Calculated properties

Compound; Space group; Case; Theory; Remark; Result; experiment
dhcp Cu; -; -; EAM (force field); -; volume per atom 11.9 Å3/atom; Cu (Fm-3m): volume 11.58 Å³/atom (diffraction)
ordered In0.75Ga0.25N; C2/m; (001) in-plane biaxial strain of +0.8%; PBEsol; -; "E_strain 1.494 meV/atom; half-trace of the in-plane stress tensor (compression negative) 2.685 GPa"; -
zinc-blende ZnS; -; -; WC; doubtful: the k-mesh, or the interpolation on it, may be too coarse; formation energy -0.83 eV atom⁻¹; formation enthalpy -203 kJ/mol (β)
Li4Ga4SSe7; P3m1; -; PBE+D3(BJ); -; volume per atom 19.8 Å3/atom; -
BiSbO4; Cmmm; -; r²SCAN; -; lowest Γ-point phonon frequency excluding acoustic modes (imaginary reported as negative) 72.58 cm-1; -
ZrSn2GeSi2N8; Pm; uniaxial [001] strain of -4.5%; MACE-MPA-0 (machine-learned potential); -; volume per atom 13.8 Å3/atom; -
HfNb3O8; Cmmm; uniaxial [100] strain of +0.8%; PBEsol; doubtful: the cell may not be fully relaxed; minimum distance from Nb to its nearest neighbors 2.024 angstrom; -
Ni; Fm-3m; magnetic ordering: ferromagnetic; PBE; -; magnetic moment 0.66 μB/atom; Ni (fcc, Fm-3m): saturation moment per atom 0.61 μB
TiMoRh3Co3; P4mm; (001) in-plane biaxial strain of -0.8%; PBE; -; electronic density of states near the Fermi level (within about 0.2 eV) 0.781 states/eV per atom; -
PbSi5N8; R-3m; +1.5% biaxial (0001) strain at constant perpendicular cell length; PBE; doubtful; E_strain 7.629 meV/atom; -
RbCOF3; P2_1/c; -; PBEsol; -; formation energy -2.07 eV atom⁻¹; -
KMgP; P4/nmm; (110) in-plane biaxial strain of -4.5%; PBEsol; -; "lowest Γ-point phonon frequency excluding acoustic modes (imaginary reported as negative) 101.3 cm-1; average high-frequency dielectric constant 6.076; n∞ (orientational average) 2.465"; -
ordered In0.25Ga0.75P; Cm; (100) in-plane biaxial strain of +2.4%; PBEsol; -; "reciprocal of the direction-averaged inverse hole effective mass 0.215 m0; E_strain 12.43 meV/atom; half-trace of the in-plane stress tensor (compression negative) 3.870 GPa"; -
CsNaSnF6; P3m1; -; SevenNet-l3i5 (machine-learned potential); -; lowest Γ-point phonon frequency excluding acoustic modes (imaginary reported as negative) -29.49 cm-1; -
Ba3ZrHf2O9; P4/mmm; -; HSE06@PBE; -; computed lowest direct bandgap 5.430 eV; -
L12 Pd3Au; -; (110) in-plane biaxial strain of -2%; PBE; without LO-TO splitting; highest optical phonon frequency at Γ 203 cm-1; -
BaSrZrTiO6; Pmm2; -1.5% uniaxial strain along [001]; MACE-MPA-0 (machine-learned potential); -; "E_strain 1.368 meV/atom; uniaxial tensile stress (negative in compression) -2.156 GPa"; -
YScAlN3; P3m1; +1.5% biaxial (0001) strain at constant perpendicular cell length; PBEsol; -; "average distance from each atom to its closest neighbor 2.234 angstrom; minimum distance from N to its nearest neighbors 2.168 angstrom; largest N–ligand distance in the first coordination shell 2.360 angstrom"; -
trigonal Te; -; -; GW (G₀W₀@LDA); -; computed band-gap energy 0.43 eV; band gap 0.34 eV (300 K)
MoSeTe; P6_3mc; -; HSE06; -; computed lowest direct bandgap 1.570 eV; -
L12 Pt3In; Pm-3m; -; PBE; -; formation energy -0.34 eV atom⁻¹; -
ordered Cd0.75Zn0.25; Pm-3m; -; PBE+SOC; doubtful; average Fermi velocity 12.89 10⁵ m/s; -
CoNi2OF4; Cmc21; -; PBE+U; -; formation energy -1.99 eV atom⁻¹; -
WP; P-6m2; -; PET-OMat-S (machine-learned potential); -; lowest Γ-point phonon frequency excluding acoustic modes (imaginary reported as negative) 357.2 cm-1; -